DFT results

α-silver gallium oxide in No. 166, Br<sub>O</sub> defect, 7.14% Br-doped by DFT-HSE06 -> calculated largest spacing between adjacent energy levels near the Fermi level 1.517 eV, calculated gap between the highest occupied and lowest unoccupied levels 0.000 eV; vs expt.: undoped AgGaO2 (α, delafossite, R-3m): band gap 2.38 eV
Cd<sub>7</sub>HgSe<sub>7</sub>Te in No. 156, neutral V<sub>Se</sub> defect (site 5 of 7), supercell of 48 atoms by HSE12 -> calculated largest spacing between adjacent energy levels near the Fermi level 1.014 eV, calculated gap between the highest occupied and lowest unoccupied levels 1.014 eV
Bi<sub>2</sub>Si<sub>2</sub>O<sub>7</sub> in No. 12, In<sub>Si</sub> defect, 1-in-6 replacement by DFT-HSE06 (remark: doubtful: a missing or small moment may come from starting with too little spin, or none) -> calculated largest spacing between adjacent energy levels near the Fermi level 2.994 eV, calculated gap between the highest occupied and lowest unoccupied levels 0.000 eV
Pb4SnS3Se2 in Cm, P substituting for Se (next to 6 Pb), 1 in 6 by DFT-HSE06 -> calculated largest spacing between adjacent energy levels near the Fermi level 0.442 eV, calculated gap between the highest occupied and lowest unoccupied levels 0.000 eV
chalcopyrite cadmium silicon phosphide, Zn<sub>Cd</sub> defect, 25% Zn-doped by DFT-HSE06 -> calculated largest spacing between adjacent energy levels near the Fermi level 2.010 eV, calculated gap between the highest occupied and lowest unoccupied levels 2.010 eV; vs expt.: undoped CdSiP2 (chalcopyrite, I-42d): band gap 2.2 eV (0 K)
La<sub>2</sub>FeCoO<sub>6</sub> in No. 148, Pb<sub>Co</sub> defect, 1-in-4 replacement by DFT-HSE06 -> calculated largest spacing between adjacent energy levels near the Fermi level 1.823 eV, calculated gap between the highest occupied and lowest unoccupied levels 0.000 eV, total magnetic moment per cell 19 Bohr magnetons, maximum local spin moment 4.106 Bohr magnetons
niobium oxytribromide (NbOBr<sub>3</sub>) in No. 113, I<sub>Br</sub> defect (1-fold site), 1-in-24 replacement by HSE06+D3 -> calculated largest spacing between adjacent energy levels near the Fermi level 2.683 eV, calculated gap between the highest occupied and lowest unoccupied levels 2.683 eV
scheelite-type strontium molybdate, Al<sub>Mo</sub> defect, 1-in-4 replacement by revPBE0 -> calculated largest spacing between adjacent energy levels near the Fermi level 2.189 eV, calculated gap between the highest occupied and lowest unoccupied levels 1.739 eV, total magnetic moment per cell 3 Bohr magnetons, maximum local spin moment 0.607 Bohr magnetons
NaMgLaTeO6 in P21/m, V substituting for Te, 1 in 4 by DFT-HSE06 -> calculated largest spacing between adjacent energy levels near the Fermi level 2.572 eV, calculated gap between the highest occupied and lowest unoccupied levels 1.435 eV, total magnetic moment per cell 1 Bohr magnetons, maximum local spin moment 0.578 Bohr magnetons
InGaAl2O6 in R3m, Zn substituting for In, 1 in 4 by DFT-HSE06 -> calculated largest spacing between adjacent energy levels near the Fermi level 3.588 eV, calculated gap between the highest occupied and lowest unoccupied levels 0.000 eV, total magnetic moment per cell 1 Bohr magnetons, maximum local spin moment 0.141 Bohr magnetons
Sr<sub>2</sub>B<sub>2</sub>S<sub>5</sub> in No. 1, Ba<sub>Sr</sub> defect (8-fold site), 1-in-8 replacement by DFT-HSE06 -> calculated largest spacing between adjacent energy levels near the Fermi level 3.680 eV, calculated gap between the highest occupied and lowest unoccupied levels 3.680 eV
Cd<sub>6</sub>SSe<sub>3</sub>Te<sub>2</sub> in No. 6, neutral Se<sub>Te</sub> defect (site 1 of 2), supercell of 24 atoms by DFT-HSE06 -> calculated largest spacing between adjacent energy levels near the Fermi level 1.023 eV, calculated gap between the highest occupied and lowest unoccupied levels 1.023 eV
strontium orthostannate (Sr<sub>2</sub>SnO<sub>4</sub>) in No. 138 by RS-DDH -> calculated largest spacing between adjacent energy levels near the Fermi level 5.598 eV, calculated gap between the highest occupied and lowest unoccupied levels 5.598 eV; vs expt.: Sr2SnO4 (Cmce): optical gap 4.6 eV (roughly, at an unstated temperature, by optical absorption)
PdSnS<sub>4</sub> in No. 12, P<sub>S</sub> defect (next to 1 Pd and 2 Sn), 1-in-36 replacement by HSE06+D3(BJ) -> calculated largest spacing between adjacent energy levels near the Fermi level 0.435 eV, maximum local spin moment 0.210 Bohr magnetons
BaPdI<sub>4</sub>O<sub>12</sub> in No. 1, neutral V<sub>O</sub> defect (site 4 of 12), supercell of 36 atoms by DFT-HSE06 -> calculated largest spacing between adjacent energy levels near the Fermi level 3.009 eV, calculated gap between the highest occupied and lowest unoccupied levels 3.009 eV; vs expt.: undoped BaPdI4O12 (P1): band gap 1.97 eV (UV-vis diffuse reflectance)
YVO4 in I41/amd, Nb substituting for V, 1 in 6 by DFT-HSE06 -> calculated largest spacing between adjacent energy levels near the Fermi level 4.567 eV, calculated gap between the highest occupied and lowest unoccupied levels 4.567 eV; vs expt.: undoped YVO4 (I41/amd): band gap 3.7 eV (phosphor host, Eu activated)
La2SnO5 in Pbam, Bi substituting for Sn, 1 in 4 by DFT-HSE06 (remark: doubtful: a hybrid seldom loses a moment, so this one has probably kept a false state from its start) -> calculated largest spacing between adjacent energy levels near the Fermi level 2.444 eV, calculated gap between the highest occupied and lowest unoccupied levels 0.000 eV, total magnetic moment per cell 0.000 Bohr magnetons, maximum local spin moment 0.000 Bohr magnetons
palladium pyrophosphate (Pd<sub>2</sub>P<sub>2</sub>O<sub>7</sub>) in No. 15, Au<sub>Pd</sub> defect (site 2 of 2), 1-in-8 replacement by DFT-HSE06 -> calculated largest spacing between adjacent energy levels near the Fermi level 2.253 eV, calculated gap between the highest occupied and lowest unoccupied levels 2.253 eV, total magnetic moment per cell 1 Bohr magnetons, maximum local spin moment 0.600 Bohr magnetons
Bi<sub>2</sub>SSe<sub>2</sub> in No. 12, Pb<sub>Bi</sub> defect, 1-in-14 replacement by DFT-HSE06 -> calculated largest spacing between adjacent energy levels near the Fermi level 0.905 eV, calculated gap between the highest occupied and lowest unoccupied levels 0.000 eV
W<sub>4</sub>MoS<sub>7</sub>Se<sub>3</sub> in No. 8, neutral W<sub>i</sub> defect, supercell of 30 atoms by r2SCAN+rVV10 -> calculated largest spacing between adjacent energy levels near the Fermi level 0.295 eV, calculated gap between the highest occupied and lowest unoccupied levels 0.000 eV
Ba2MgP2 in Cmc21, neutral P vacancy (8-fold site), 30-atom cell by DFT-PBEsol -> calculated largest spacing between adjacent energy levels near the Fermi level 0.461 eV, calculated gap between the highest occupied and lowest unoccupied levels 0.000 eV
Pb<sub>4</sub>CdSTe<sub>4</sub> in No. 12, neutral V<sub>Te</sub> defect (next to 3 Cd and 3 Pb), supercell of 30 atoms by DFT-HSE06 -> calculated largest spacing between adjacent energy levels near the Fermi level 0.367 eV, calculated gap between the highest occupied and lowest unoccupied levels 0.328 eV
Ba<sub>2</sub>BiTaO<sub>6</sub> in No. 148, Be<sub>Bi</sub> defect, 1-in-4 replacement by DFT-r2SCAN -> calculated largest spacing between adjacent energy levels near the Fermi level 2.978 eV, calculated gap between the highest occupied and lowest unoccupied levels 0.000 eV; vs expt.: Ba2BiTaO6 (R-3): band gap 3.2 eV (film, 40 nm, optical absorption)
Ga<sub>5</sub>Al<sub>2</sub>Sb<sub>7</sub> in No. 119, Sn<sub>Sb</sub> defect (site 4 of 4), 14.3% Sn-doped by DFT-HSE06 (remark: doubtful) -> calculated largest spacing between adjacent energy levels near the Fermi level 0.505 eV
Al<sub>6</sub>N<sub>5</sub>As in No. 146, Se<sub>As</sub> defect, 1-in-4 replacement by r2SCAN+D3(BJ) -> calculated largest spacing between adjacent energy levels near the Fermi level 2.812 eV, calculated gap between the highest occupied and lowest unoccupied levels 0.000 eV
HfSnPtS<sub>6</sub> in No. 156, Ge<sub>Sn</sub> defect, 1-in-4 replacement by HSE06+D3 -> calculated largest spacing between adjacent energy levels near the Fermi level 1.457 eV, calculated gap between the highest occupied and lowest unoccupied levels 1.457 eV
In7GaSe4S4 in P1, neutral Se interstitial, 32-atom cell by HSE06+D3(BJ) -> calculated largest spacing between adjacent energy levels near the Fermi level 1.272 eV, calculated gap between the highest occupied and lowest unoccupied levels 1.272 eV
CsScHgF<sub>6</sub> in No. 149, O<sub>F</sub> defect, 5.56% O-doped by DD-r2SCANH -> calculated largest spacing between adjacent energy levels near the Fermi level 7.469 eV, calculated gap between the highest occupied and lowest unoccupied levels 7.469 eV, total magnetic moment per cell 1 Bohr magnetons, maximum local spin moment 0.917 Bohr magnetons
rhombohedral lanthanum aluminate in No. 167, Na<sub>La</sub> defect, 1-in-8 replacement by DFT-HSE06 -> calculated largest spacing between adjacent energy levels near the Fermi level 5.381 eV, calculated gap between the highest occupied and lowest unoccupied levels 0.000 eV; vs expt.: undoped LaAlO3 (R-3c): band gap 5.6 eV (single crystal, optical measurement)
MgCd<sub>3</sub>Te<sub>4</sub> in No. 121 by MN15 -> calculated largest spacing between adjacent energy levels near the Fermi level 2.655 eV, calculated gap between the highest occupied and lowest unoccupied levels 2.655 eV
RbAlS<sub>2</sub> in No. 5, neutral S<sub>i</sub> defect, supercell of 32 atoms by HSEsol -> calculated largest spacing between adjacent energy levels near the Fermi level 4.164 eV, calculated gap between the highest occupied and lowest unoccupied levels 4.164 eV
LiBi<sub>3</sub>O<sub>4</sub>At<sub>2</sub> in No. 5, Cl<sub>O</sub> defect, 1-in-12 replacement by DFT-HSE06 -> calculated largest spacing between adjacent energy levels near the Fermi level 1.274 eV, calculated gap between the highest occupied and lowest unoccupied levels 0.000 eV